Calculated properties

As measured, InN (phase not stated) at ambient pressure has a band gap of 0.7 eV (approximate, revised value). r2SCAN gives InN in P-6m2 (at 3 GPa) a calculated band gap of 0.0 eV. PBE predicts that wolframite-type ScTaO4 in P2/c (+3% uniaxial strain along [001], other dimensions held) has a calculated band gap of 3.8 eV. Experimentally, unstrained Ga2O3 (α, corundum, R-3c) has a band gap of 5.1 eV. HSE06@PBE predicts that alpha-Ga2O3 in R-3c (-2% uniaxial strain along [0001]) has a calculated band gap of 4.5 eV. When InGaO3 (β-Ga2O3 type, C2/m) is measured, the band gap is 3.3 eV (approximate). r2SCANh predicts that InGaO3 in P63/mmc has a calculated band gap of 2.7 eV. In experiments on GeS (Pnma), the band gap is 1.59 eV (single crystal, room-temperature absorption). HSE03 gives orthorhombic GeS a calculated band gap of 1.8 eV. HSE06@PBE predicts that Ta3NbN4O4 in Cm (-3% biaxial strain in the (100) plane) has a calculated band gap of 3.5 eV. HSE03 predicts that AuCu3O2 in R-3m (at 2.5 GPa) has a calculated band gap of 1.5 eV. HSE06 gives AgCuO in Cmme (remark: doubtful: the step to a band edge, which was taken from another method's bands, may not hold here) a calculated band gap of 1.5 eV. SCAN predicts that SiGe5N8 in Pm (+1.5% biaxial strain in the (001) plane) has a calculated band gap of 2.8 eV. r2SCAN+rVV10 gives PtSSe in C2/m (-1.5% uniaxial strain along [001]) a calculated band gap of 0.0 eV. In the lab, GeS0.5Se0.5 (alloy, Pnma) shows a band gap of 1.28 eV (optical absorption). LDA gives ordered GeS0.5Se0.5 in Pmn21 a calculated band gap of 0.6 eV. GW (G₀W₀@PBE) predicts that InGaAlN3 in P3m1 has a calculated band gap of 1.7 eV. HSE06@PBE gives SnGeSi2O8 in P1 (-1.5% biaxial strain in the (001) plane) a calculated band gap of 5.1 eV. HSE06 gives ordered Ga0.25In0.75N in P3m1 a calculated band gap of 1.0 eV. Experimentally, Ge0.8Si0.2 (diamond, random alloy, Fd-3m) has a band gap of 0.85 eV (300 K). rVV10 predicts that ordered Ge0.8Si0.2 in C2/m (remark: doubtful: the gap is so narrow that the bands may be crossed or inverted) has a calculated band gap of 0.1 eV. PBEsol+U predicts that Sr2TiVO6 in P4/mmm has a calculated band gap of 0.0 eV. PBE gives dolomite-type MgCdC2O6 in R-3 (-1% biaxial strain in the (0001) plane) a calculated band gap of 3.6 eV. vdW-DF gives PbSn4Te5 in I4/mmm a calculated band gap of 0.5 eV. vdW-DF-cx gives Ga6PAs2Sb3 in Pm (+1.5% uniaxial strain along [001], other dimensions held) a calculated band gap of 0.0 eV. HSEsol gives Pb2TiSnO6 in Pmm2 (at 2 GPa) a calculated band gap of 3.5 eV. HSE06 predicts that CaMn2Sb2 in P-3m1 has a calculated band gap of 0.9 eV. HSE03 predicts that CsVI3 in P63/mmc (no spin) has a calculated band gap of 0.0 eV. PBE0@PBE predicts that HfZrO4 in Cmmm (-1% biaxial strain in the (001) plane) has a calculated band gap of 6.5 eV. optB88-vdW predicts that BeAu4O6 in R-3m has a calculated band gap of 0.2 eV. PBEsol predicts that RuNiSi2 in P21 (+1% biaxial strain in the (001) plane) has a calculated band gap of 0.0 eV. In the lab, PtSn4 (Ccce) shows a band gap of 0 eV (orthorhombic PtSn4 type, metallic, no gap). PW91 gives PtSn4 in Ccce a calculated band gap of 0.0 eV. Experimentally, unstrained AlP (F-43m) has a band gap of 2.52 eV. BLYP predicts that 2H-AlP (+2% uniaxial strain along [1-100]) has a calculated band gap of 2.0 eV. When Cs2TiCl6 (Fm-3m) is measured, the optical gap is 2.54 eV (film, optical absorption onset). HSE06 gives Cs2TiCl6 in Fm-3m (at 4 GPa) a calculated band gap of 3.5 eV. HSE06@PBE gives ordered AlP0.5As0.5 in R3m (+1.2% biaxial strain in the (0001) plane) a calculated band gap of 2.1 eV. PBE gives Fe2Co3Ni in Cm a calculated band gap of 0.0 eV. In experiments on unstrained MgO (rock-salt, Fm-3m), the band gap is 8.0 eV (approximate value). HSE06@PBE gives MgO (+4.5% biaxial strain in the (111) plane, other dimensions held) a calculated band gap of 5.4 eV. HSE06@PBE gives Cd2InGaO5 in P63/mmc a calculated band gap of 1.6 eV.